{"compound": "RuPd3Ge2Si2", "space_group": "P4mm, tetragonal", "system": "under biaxial strain of +1.5% in the (001) plane, other dimensions fixed", "method": "r2SCAN", "density of states within about 0.2 eV of the Fermi energy [states/eV per atom]": 0.188, "spin polarisation near the Fermi level [%]": 14.55, "maximum atom-resolved spin moment [μ_B]": 0.622, "strain energy per atom [meV atom⁻¹]": 6.640, "average of the two in-plane principal stresses (tension taken as positive) [GPa]": 4.824}
{"compound": "pyrite-type nickelous fluoride", "system": "ferromagnetic alignment", "method": "PBEsol", "lattice constant a [Å]": 4.921, "crystal density [g/cm³]": 5.391, "⟨dNN⟩ [Å]": 2.011, "observed": "NiF2 (P42/mnm): density = 4.72 g/cm³ (pycnometry in benzene)"}
{"compound": "Mg2ZrTiO6", "space_group": "R3, rhombohedral", "system": "biaxial ε∥ = +1.2%, (11-20) plane", "method": "r2SCAN", "reciprocal of the direction-averaged inverse hole effective mass [mₑ]": 1.982, "strain energy per atom [meV atom⁻¹]": 2.676, "average of the two in-plane principal stresses (tension taken as positive) [GPa]": 3.540}
{"compound": "MnFe3Co2Ni2", "space_group": "Amm2, orthorhombic", "system": "at a pressure of 15 GPa", "method": "MEAM (force field)", "V/N [Å³/atom]": 10.7}
{"compound": "B2 TiPt", "space_group": "Pm-3m, cubic", "method": "r2SCAN", "optical extinction coefficient at a wavelength of 589 nm": 1.769}
{"compound": "strontium metaplumbate", "space_group": "Imma, orthorhombic", "method": "PBEsol", "theoretical band gap [eV]": 0.52, "observed": "SrPbO3 (Pnma): band gap = 1.76 eV (optical)"}
{"compound": "Pd3Zn2In", "space_group": "P4/mmm, tetragonal", "method": "PET-MAD-S 1.6 (machine-learned potential)", "ΔHf [eV per atom]": -0.57}
{"compound": "AsOF", "space_group": "Cc, monoclinic", "system": "at a pressure of 8 GPa", "method": "HSE06+D3", "lattice constant a [Å]": 4.232, "unit-cell parameter b [Å]": 8.458, "unit cell dimension c [Å]": 4.324, "crystal density [g/cm³]": 4.729, "⟨dNN⟩ [Å]": 1.777, "d_min(F–first shell) [Å]": 1.799}
{"compound": "Pd4Ni3Sn2", "space_group": "C2/m, monoclinic", "method": "PBEsol", "V/N [Å³/atom]": 14.2}
{"compound": "oxygen", "space_group": "P42/mnm, tetragonal", "system": "at a pressure of 2 GPa", "method": "SOGGA", "magnetization M [Bohr magnetons per atom]": 1.00}
{"compound": "CrFe5Al4", "space_group": "P4/mmm", "system": "+2.25% uniaxial strain along [001], other dimensions held", "method": "PBEsol", "theoretical band gap [eV]": 0.00}
{"compound": "KAg2PCl6", "space_group": "R3, rhombohedral", "system": "under biaxial strain of +3% in the (0001) plane, other dimensions fixed", "method": "vdW-DF2", "effective mass of electrons [mₑ]": 0.81}
{"compound": "MgYCu2", "space_group": "Fm-3m", "method": "PBEsol", "bulk modulus [GPa]": 78}
{"compound": "Lu2BiO2", "space_group": "I4/mmm", "method": "PBEsol", "remark": "without LO-TO splitting", "ω_max(Γ) [cm⁻¹]": 564}
{"compound": "Cu2HgSnSSe3", "space_group": "Aem2, orthorhombic", "method": "PET-OMat-S (machine-learned potential)", "G_VRH [GPa]": 18.28, "polycrystalline Young's modulus (Hill) [GPa]": 49.10, "maximum zone-centre vibrational frequency of the computational cell [cm⁻¹]": 297.1, "ΔE vs. Cm order [meV atom⁻¹]": 26.05, "ν_VRH": 0.343, "polycrystalline longitudinal sound velocity [km/s]": 3.573}
{"compound": "RaCrS2", "space_group": "P4/nmm, tetragonal", "system": "AFM stacking of FM (110) layers", "method": "v2-sregTM", "magnetization M [Bohr magnetons per atom]": 0.00}
{"compound": "Pb5Ge3O8", "space_group": "Cm, monoclinic", "method": "HSE06", "crystal density [g/cm³]": 7.735, "⟨dNN⟩ [Å]": 2.081, "lattice constant a [Å]": 10.84, "unit-cell parameter b [Å]": 9.126, "unit cell dimension c [Å]": 7.917, "interaxial angle β in the conventional cell [deg]": 130.8}
{"compound": "SnH3BrClF", "space_group": "Pnma, orthorhombic", "method": "rVV10", "remark": "doubtful", "effective mass of electrons [mₑ]": 1.79}
{"compound": "Heusler MnFe2Si", "system": "biaxial ε∥ = -1.5%, (001) plane", "method": "HSE06", "density of states within about 0.2 eV of the Fermi energy [states/eV per atom]": 0.547, "spin polarisation near the Fermi level [%]": -44.71, "maximum atom-resolved spin moment [μ_B]": 3.098}
{"compound": "Hf3SnSe7Te", "space_group": "P3m1, trigonal", "system": "biaxial ε∥ = +1.6%, (0001) plane", "method": "r2SCAN+rVV10", "remark": "doubtful: the average over energy may be far from the value at the Fermi level itself, and can even change the other way", "density of states within about 0.4 eV of the Fermi energy [states/eV per atom]": 0.120}
{"compound": "Gd3AlO", "space_group": "P-4m2, tetragonal", "method": "PBEsol", "V/N [Å³/atom]": 21.1}
{"compound": "Sc4Sb2PSe", "space_group": "P4/mmm, tetragonal", "method": "PET-OMat-S (machine-learned potential)", "G_VRH [GPa]": 42.60, "polycrystalline Young's modulus (Hill) [GPa]": 107.4, "C11 [GPa]": 174.4, "C12 [GPa]": 23.94, "C13 [GPa]": 24.40, "C33 [GPa]": 177.1}
{"compound": "V3MnGa2C2", "space_group": "P-6m2", "method": "PBEsol", "magnetization M [Bohr magnetons per atom]": 0.21}
{"compound": "BeHgZn3Se5", "space_group": "Imm2, orthorhombic", "method": "r2SCAN", "effective mass of electrons [mₑ]": 0.13}
{"compound": "MoWO6", "space_group": "P4mm, tetragonal", "method": "PET-MAD-S 1.6 (machine-learned potential)", "V/N [Å³/atom]": 14.1}
{"compound": "perovskite iron titanium trioxide", "method": "HSE06", "remark": "not the ground state", "maximum atom-resolved spin moment [μ_B]": 3.673, "observed": "FeTiO3 (ilmenite, R-3): ordered moment = 4 μB (for Fe)"}
{"compound": "Ag3AuCd2O8", "space_group": "P-1", "system": "-3.6% biaxial strain in the (010) plane, other dimensions held", "method": "r2SCAN", "strain energy per atom [meV atom⁻¹]": 33.58, "average of the two in-plane principal stresses (tension taken as positive) [GPa]": -12.70}
{"compound": "Ag7Cu", "space_group": "P4/mmm, tetragonal", "system": "biaxial ε∥ = +2%, (110) plane", "method": "HSE12s", "theoretical band gap [eV]": 0.00}
{"compound": "Ni7Pd2", "space_group": "P-31m, trigonal", "method": "r2SCAN", "V/N [Å³/atom]": 11.7}
{"compound": "Kr", "space_group": "Fm-3m", "method": "MS-PBEl", "theoretical minimum direct energy gap [eV]": 8.273, "observed": "Kr (solid, Fm-3m): band gap = 11.7 eV (from Wannier series limit, n=2 and 3 lines, optical exciton series)"}
{"compound": "FeIr7", "space_group": "Fm-3m, cubic", "method": "PBEsol", "V/N [Å³/atom]": 13.8}
{"compound": "Ir2NiCu5", "space_group": "C2/m, monoclinic", "method": "PBEsol", "density of states within about 0.2 eV of the Fermi energy [states/eV per atom]": 0.771}